Calculations on NiPdPt₂Si₄ in #6 (biaxially strained by +0.75% in the (001) plane) with PW91 yield a N(E) within ~0.2 eV of E_F of 0.254 states/eV per atom.
With PBEsol, we obtain for phenacite-type trigermanium tetranitride (biaxially strained by -1.5% in the (0001) plane) (remark: without LO-TO splitting) a maximum zone-center phonon frequency (no LO-TO splitting) of 912 1/cm. In the lab, unstrained Ge3N4 (Fd-3m) shows a highest zone-centre phonon of 856 cm⁻¹ (powder, Raman spectroscopy).